DFT results

In experiments on CdF2 (Fm-3m), the thermal conductivity is 4.4 W/(m K) (300 K, steady-state longitudinal heat flow). At the PBEsol level, cubic CdF2 (remark: doubtful: two programs disagree under PBEsol) shows a mean phonon thermal conductivity κph at a temperature of 300 K of 3.748 W/mK and a mean κ_lat of the monoisotopic crystal at T = 300 K of 3.756 W/mK.
According to HISS, Sn2Ge3C (P3m1) (remark: without LO-TO splitting) has a highest Γ-point phonon frequency of 641 cm⁻¹.
At the HSE06 level, InSb2S (P-1) (on the lattice of InSb2Se) shows a computed direct gap Eg,dir of 1.102 eV.
According to MACE-MPA-0 (machine-learned potential), Pt10TaHf (C2/m, no. 12) has a heat of formation of -0.7 eV atom⁻¹.
According to PBEsol, Zn2CdS2Se (I-4m2, no. 119) has a heat of formation of -0.7 eV atom⁻¹.
At the PBEsol level, Mg5BaP4 (P-3m1, no. 164) (+0.75% axial strain in the [1-100] direction) shows a V/N of 22 Å³/atom.
At the r2SCAN level, Cu3Ta (P-6m2, no. 187) shows a near-Fermi-level density of states (DOS, window half-width ≈ 0.2 eV) of 0.499 states/eV per atom, a mean magnitude of the group velocity on the Fermi surface of 5.757 10⁵ m/s, an unscreened plasma energy averaged over polarisation directions of 6.299 eV, an intraband plasma frequency ωp (E ∥ ab) of 6.787 eV, an intraband plasma frequency ωp (E ∥ c) of 5.188 eV and a bulk resistivity × MFP, directional mean of 8.605 10⁻¹⁶ Ω m².
At the r2SCAN level, BaSrMg4Ag6 (P6/mmm) (+1.5% biaxial strain in the (10-10) plane) shows a lattice parameter c of 9.016 Å, a ρ of 5.631 g/cm³, a mean nearest-neighbor separation of 2.938 Å, a min. Mg–1NN distance of 2.816 Å, a longest Mg–neighbour distance in the first coordination sphere of 2.880 Å and a strain perpendicular to the (10-10) plane of -1.025 %.
According to r2SCAN, Ti3O (Cmcm) has a ρ of 4.585 g/cm³, a mean nearest-neighbor separation of 2.008 Å, a length of lattice vector a of 2.831 Å, a b-axis lattice constant of 10.20 Å, a lattice parameter c of 8.007 Å and an average distance from the O site to its 9 nearest neighbors of 2.527 Å.
At the r2SCAN level, GaNiMg4 (I422, no. 97) shows a lowest optical-branch frequency at the BZ center (negative for an imaginary mode) of 122.5 cm⁻¹.
At the PBEsol level, WZn2CdAs4 (I-42m, no. 121) (remark: without LO-TO splitting) shows a highest Γ-point phonon frequency of 273 cm⁻¹.
According to PBEsol, ThMgN2 (Pmmn, no. 59) has a heat of formation of -1.3 eV atom⁻¹.
At the MACE-MPA-0 (machine-learned potential) level, Zr4Sn3HfP2 (Fmmm, no. 69) shows a V/N of 24 Å³/atom.
At the optB88-vdW level, MgS (P42/mnm, no. 136) (in the unit cell of MgSe) shows a computed band gap of 2.7 eV.
According to LDA, RhPt2Zn3 (P4/mmm) (remark: doubtful: it includes the strain energy of another functional's geometry) has a heat of formation of -0.5 eV atom⁻¹.
At the GFN1-xTB (tight binding) level, B2NAs (I-42d, no. 122) shows a computed direct gap Eg,dir of 2.397 eV.
According to HSE06, Y2MgN (P63/mmc, no. 194) has a computed band gap of 0.0 eV.
According to r2SCAN, Ag2GeTe2S (Cmc21) (at 2 GPa) has a lowest optical-branch frequency at the BZ center (negative for an imaginary mode) of 20.01 cm⁻¹.
According to AM05+SOC, Pt6AuAs (Fm-3m) (on the lattice of Pt6AuSb) has a near-Fermi-level density of states (DOS, window half-width ≈ 0.2 eV) of 0.945 states/eV per atom.
At the DD-r2SCANH level, AlAgGeS4 (I-4, no. 82) shows a computed direct gap Eg,dir of 4.178 eV.
At the LDA level, alpha-OsP4 shows a V/N of 15 Å³/atom.
At the LDA level, BiSnAu (F-43m, no. 216) shows a bulk modulus K of 82 GPa.
According to PET-OMat-S (machine-learned potential), CdTi2 (I4/mmm, no. 139) has a lowest optical-branch frequency at the BZ center (negative for an imaginary mode) of 104.6 cm⁻¹.
At the MACE-MPA-0 (machine-learned potential) level, CuAg2AsS4 (I-4, no. 82) shows an elastic stiffness constant C44 of 20.38 GPa, a νH of 0.368, a longitudinal sound velocity vl (polycrystalline) of 3.951 km s⁻¹, a speed of sound (shear waves, polycrystal) of 1.804 km s⁻¹ and a ΘD (elastic) of 217.5 K.
At the HSE12 level, ZnGaYLa (F-43m, no. 216) shows a lowest optical-branch frequency at the BZ center (negative for an imaginary mode) of 116.8 cm⁻¹.
At the HSEsol level, PtSrBaBr (P21/m, no. 11) shows a ΘD (elastic) of 154.7 K.
According to r2SCAN, SnTlAgCl3F3 (P1, no. 1) has an average electron effective mass of 1.18 m_0.
When CaWO4 (I41/a) is measured, the highest zone-centre phonon is 912 cm⁻¹ (scheelite, quoted from earlier observation). According to r2SCAN, CaWO4 (I41/a) (remark: without LO-TO splitting) has a highest Γ-point phonon frequency of 926 cm⁻¹.
At the PET-OMat-S (machine-learned potential) level, Al3GaSb2Bi2 (Fmm2) (-2% uniaxial strain along [010]) shows an energy relative to the unstrained structure of 2.822 meV/atom and a uniaxial tensile stress (negative in compression) of -1.420 GPa.
According to LDA, In2ZnAg3 (P4/mmm, no. 123) has a V/N of 18 Å³/atom.
In the lab, unstrained IrV (Cmmm) shows a volume of 13.67 Å³/atom (diffraction). At the HSEsol level, orthorhombic IrV (-0.5% axial strain in the [100] direction) shows a V/N of 13 Å³/atom.
At the PET-OMat-S (machine-learned potential) level, InAgNi (F-43m, no. 216) shows a heat of formation of 0.1 eV atom⁻¹.